First-principles data

Calculations on trigonal CaMg2As2 (space group P-3m1, no. 164) with PBEsol+D3(BJ) yield an electron effective mass m* of 0.34 m_e.

With PBE+D3, we obtain for Al2PSb (space group P-4m2) (at 2 GPa) (remark: doubtful) an electron effective mass m* of 0.22 m_e.

In experiments on In0.5Ga0.5P (alloy, F-43m), the electron mass is 0.092 m_e (film, optically detected cyclotron resonance). Calculations on CuAu-ordered In0.5Ga0.5P (space group P-4m2, no. 115) (-2% biaxial strain in the (001) plane) with LDA yield an electron effective mass m* of 0.09 m_e.

In experiments on unstrained ZnTe (cubic, F-43m), the electron mass is 0.122 m_e. With vdW-DF-C09, we obtain for ZnTe (space group F-43m) (+2% uniaxial strain along [111]) an electron effective mass m* of 0.08 m_e.

Experimentally, unstrained BP (zincblende, F-43m) has an electron mass of 0.67 m_e (300 K). With PBEsol, we obtain for zinc-blende BP (space group F-43m, no. 216) (-4.5% biaxial strain in the (111) plane) an electron effective mass m* of 0.34 m_e.

Calculations on trigonal YGaN2 (space group P3m1, no. 156) with r2SCAN yield an electron effective mass m* of 0.16 m_e.

With PBEsol, we obtain for LiPN2 (space group I-42d) an electron effective mass m* of 0.44 m_e.

Calculations on c-BN (+2% biaxial strain in the (111) plane) with RPBE yield an electron effective mass m* of 0.39 m_e.

Calculations on cubic Ba3PbSe4 (space group Pm-3m, no. 221) with PBEsol yield an electron effective mass m* of 0.19 m_e.

With PBE+D4, we obtain for zinc-blende BeS an electron effective mass m* of 0.37 m_e.

With PW91, we obtain for cubic ordered Na0.75Li0.25Br (space group Pm-3m, no. 221) an electron effective mass m* of 0.33 m_e.

Calculations on cubic Li2S (+1.2% biaxial strain in the (111) plane) with AM05 yield an electron effective mass m* of 0.40 m_e.